Simulation summary

1. HfTi2SrO6 [R32]: PBE mass density 6.371 g/cm3, mean nearest-neighbour distance 2.027 Å, unit cell dimension a 5.592 Å, length of lattice vector c 13.22 Å, average nearest-neighbor distance at the 3-coordinate Sr site 2.405 Å
2. Sn2CdPbS4 [C2/m]: GLLB-SC average electron effective mass 0.30 m₀
3. In2Ag2Sb [Cm]: PET-OMAD-S (machine-learned potential) minimum optical phonon frequency ω_min at the Γ point (imaginary modes negative) 47.52 cm^-1
4. diamond cubic Si [Fd-3m]: HSE06 calculated Eg^dir 3.340 eV [measured: smallest direct gap = 3.37 eV (0 K, at Gamma point)]
5. L12 Rh3Ti: r2SCAN N(E) within ~0.2 eV of EF 0.831 states/eV per atom, mean Fermi velocity ⟨vF⟩ 4.317 10⁵ m/s
6. CdHgBa2O4 [P4/mmm]: PBEsol atomic volume 20.5 A^3/atom
7. Cu2LiP2 [I4/mmm], uniaxially strained by -1.2% along [001]: PBE N(E) within ~0.2 eV of EF 0.202 states/eV per atom, strain energy 1.221 meV atom⁻¹
8. Ti2Sn [P63/mmc], +0.5% biaxial strain in the (0001) plane: PBEsol atomic volume 17.8 A^3/atom [measured: unstrained Ti2Sn (P63/mmc): volume = 17.81 Å³/atom (diffraction)]
9. HgCdSe2 [P3m1]: MACE-MPA-0+D3(BJ) (machine-learned potential) minimum optical phonon frequency ω_min at the Γ point (imaginary modes negative) 23.43 cm^-1
10. PbCdSeTe [R3m], on the lattice of PbHgSeTe: HSE06@PBE calculated Eg 1.34 eV
11. SnSi6C7 [R3m]: PET-MAD-S 1.6+D3(BJ) (machine-learned potential) atomic volume 11.0 A^3/atom
12. V3MoO8 [C2/m]: SevenNet-l3i5 (machine-learned potential) (remark: without LO-TO splitting) highest-frequency Γ mode without LO–TO splitting 793 cm^-1